NdLaSe6, sheet, on the lattice of NdLaTe6 by DFT-HSE06 -> max. atomic spin moment m_s 3.007 μB
ordered CdSe0.375Te0.625 (Pm), Pm ordering, 33% unlike pairs by DFT-r2SCAN -> energy measured from that of the Pm ordering with an unlike-pair fraction of 46% -0.570 meV/atom
ordered Sn0.5Si0.5O2 (Cmmm), -1.6% equibiaxial strain in (100) by DFT (LDA) -> atomic volume 9.4 Å³/atom
MgZn5O6 (Cm), -2.25% equibiaxial strain in (001) by DFT-PBE -> unit cell dimension a 11.72 Å, lattice parameter b 3.220 Å, c-axis length 7.934 Å, density ρ 5.111 g/cm^3, mean nearest-neighbour distance 1.984 Å, smallest first-neighbour distance of oxygen 1.966 Å
zinc silicon nitride (R3m), -0.8% equibiaxial strain in (0001) by PBE+D3(BJ) -> unit cell dimension a 3.035 Å, c-axis length 15.62 Å, density ρ 4.855 g/cm^3, mean nearest-neighbour distance 1.774 Å, smallest first-neighbour distance of nitrogen 1.647 Å, maximum first-shell N–neighbour separation r_max 2.095 Å
InGaBN3 (Cm) by DFT-PBE -> theoretical lowest direct bandgap 1.241 eV
tetracesium lead hexabromide (R-3c), using the Cs4PbI6 cell parameters by HSE06@PBE -> theoretical electronic band gap 4.58 eV
zinc-blende cadmium sulfide (F-43m), P = 4 GPa by DFT-r2SCAN -> directional harmonic mean hole mass ⟨1/m_h*⟩⁻¹ 0.332 m0 [experimental value: CdS (wurtzite, zincblende) at ambient pressure: hole mass = 0.8 m_e (300 K)]
L21 MnRh2Ti by vdW-DF-C09 -> electronic density of states near the Fermi level (within about 0.2 eV) 0.337 states/eV per atom, spin polarisation near the Fermi level -18.17 %, max. atomic spin moment m_s 3.627 μB
CuAu-I Ga0.5Al0.5As, [100] axis strained uniaxially by +3% by PBE+D3(BJ) -> theoretical electronic band gap 0.90 eV
ScSi2NbO8 (I-4m2) by MACE-MPA-0 (machine-learned potential) -> VRH shear modulus G 86.53 GPa, polycrystalline Young's modulus (Hill) 226.7 GPa, elastic constant C11 339.3 GPa, elastic constant C12 72.35 GPa, elastic constant C13 140.8 GPa, elastic constant C33 445.5 GPa
octalithium plumbate (R-3), -3% equibiaxial strain in (11-20) by MACE-MPA-0 (machine-learned potential) -> atomic volume 9.3 Å³/atom [experimental value: unstrained Li8PbO6 (R-3): volume = 9.24 Å³/atom (diffraction)]
scandium niobate (P-4m2), P = 8 GPa by DFT-PBE -> lowest optical phonon frequency at Γ (imaginary shown as negative) -137.5 cm-1
h-boron nitride (P63/mmc) by DFT (LDA) -> atomic volume 8.8 Å³/atom [experimental value: volume = 9.04 Å³/atom (diffraction)]
LaIn3 (Pm-3m) by DFT-PBE -> electronic density of states near the Fermi level (within about 0.2 eV) 0.521 states/eV per atom, VRH shear modulus G 28.77 GPa, polycrystalline Young's modulus (Hill) 72.66 GPa, elastic constant C11 85.13 GPa, elastic constant C12 34.03 GPa, elastic constant C44 31.14 GPa
ordered Mg0.75Cd0.25O (P2/m) by DFT-HSE06 -> theoretical lowest direct bandgap 3.332 eV
hexagonal rhenium diboride, P = 4 GPa by LAK -> atomic volume 9.1 Å³/atom [experimental value: ReB2 (P63/mmc) at ambient pressure: volume = 9.08 Å³/atom (diffraction)]
rock-salt ytterbium monoxide by PBE+D3(BJ)-ATM -> atomic volume 13.6 Å³/atom [experimental value: volume = 14.35 Å³/atom (diffraction)]
HfMo3N4 (P2/m) by BLYP -> atomic volume 11.0 Å³/atom
NbWCo6 (P-6m2) by MACE-MPA-0 (machine-learned potential) -> elastic constant C44 88.38 GPa
TiV2Au5 (Ibam) by DFT-PBE -> max. atomic spin moment m_s 2.140 μB
ordered W0.25Mo0.75Te2 (Pmm2), +2% (010) biaxial strain, out-of-plane dimension fixed by rev-vdW-DF2 -> mean nearest-neighbour distance 2.749 Å, smallest first-neighbour distance of tellurium 2.748 Å, maximum first-shell Te–neighbour separation r_max 2.752 Å
ordered Sn0.5Ge0.5Sb2Se4 (Cm) by DFT-PBE -> formation energy per atom -0.22 eV per atom
SnGe2O6 (C222) by DFT-r2SCAN -> theoretical lowest direct bandgap 3.233 eV
As (Cmce) by PBE+D3 -> atomic volume 23.4 Å³/atom [experimental value: volume = 22.43 Å³/atom (diffraction)]
silver metaphosphate (R3m) by optB88-vdW -> atomic volume 13.3 Å³/atom [experimental value: AgPO3 (P21/c): volume = 13.24 Å³/atom (293 K, diffraction)]
Ru4HfTiSi4 (P4/mmm) by PET-OMat-S (machine-learned potential) -> elastic constant C44 42.15 GPa, Voigt-Reuss-Hill Poisson ratio ν_VRH 0.358, aggregate compressional wave velocity V_P 5.758 km s⁻¹, polycrystalline shear wave velocity 2.708 km s⁻¹, elastic Debye temperature θ_D 364.8 K
lanthanum monoxide (Fm-3m) by DFT-r2SCAN -> elastic constant C44 53.34 GPa, Voigt-Reuss-Hill Poisson ratio ν_VRH 0.284, aggregate compressional wave velocity V_P 5.467 km s⁻¹, polycrystalline shear wave velocity 3.003 km s⁻¹, elastic Debye temperature θ_D 387.6 K [experimental value: Debye temperature = 305 K (polycrystal, calorimetric, normal-state heat capacity)]
InGa3Al2P6 (P3m1) by HSE06@PBE -> theoretical electronic band gap 1.89 eV
β-lithium phosphate, +2.4% [001] uniaxial strain, lateral dimensions fixed by DFT-PBE -> directional harmonic mean hole mass ⟨1/m_h*⟩⁻¹ 3.489 m0, E(ε) − E(0) 1.924 meV/atom, applied uniaxial stress (σ > 0 for tension) 3.140 GPa
PbHg2SeTe2 (Imm2), using the PbCd2SeTe2 cell parameters by DFT-PBEsol (remark: doubtful) -> electron effective mass m* 0.19 m0
NiSBr, free-standing 2D crystal, uniaxial ε = +1.5% along the shortest lattice translation by DFT (LDA) -> unit cell dimension a 3.357 Å, lattice parameter b 4.519 Å, mean nearest-neighbour distance 2.268 Å, geometric thickness (center to center of the outermost atoms) 5.241 Å, smallest first-neighbour distance of sulfur 2.217 Å, maximum first-shell S–neighbour separation r_max 2.305 Å